DFT results

At the r²SCAN level, Cu8Al3 [C2/m] shows a computed band gap of 0.0 eV.
At the HSE06+D3 level, CS2 [Cmce] (at 2 GPa) shows a computed band gap of 3.6 eV.
At the PBEsol level, Zr3Ga3Al2 [Pmmm] (under biaxial strain of +1.5% in the (100) plane) shows a computed band gap of 0.0 eV.
At the r²SCAN level, MnSnF6 [P-1] shows a computed band gap of 2.2 eV.
At the WC level, MgAu2SnS4 [I-42m] shows a computed band gap of 0.0 eV.
Measurements on unstrained VSi2 (P6222) find a band gap of 0 eV (a metal, no gap). According to r2SCAN+SOC, VSi2 [I4/mmm] (on the lattice of VGe2) has a computed band gap of 0.0 eV.
At the r²SCAN level, CdB2O4 [I4/m] (ε_[001] = -1.2%, uniaxial) shows a computed band gap of 3.1 eV.
At the HSE06 level, FeAlSi2 [Cmcm] shows a computed band gap of 0.0 eV.
According to GAM, RuNi6Pd2 [Immm] has a computed band gap of 0.0 eV.
According to r²SCAN, La4SnPbO10 [P2/m] has a computed band gap of 1.7 eV.
According to HSE06, ordered ZnGe0.5Si0.5P2 [I-4] has a computed band gap of 1.9 eV.
At the evGW@r2SCAN level, B3P2As [Pmm2] (at p = 8 GPa) shows a computed band gap of 1.9 eV.
According to PBEsol, MnCo2Pd5 [Cmmm] has a computed band gap of 0.0 eV.
At the HSE06 level, Ti3Mo2Cu [P4/mmm] shows a computed band gap of 0.0 eV.
Experimentally, unstrained Ag3PS4 (Pmn21) has a band gap of 2.43 eV (powder, diffuse reflectance). According to evGW@r2SCAN, Ag3PS4 [I-42m] (-2% biaxial strain in the (001) plane) has a computed band gap of 2.4 eV.
According to PBEsol, Mg3PdGa2Al3 [P-62m] has a computed band gap of 0.0 eV.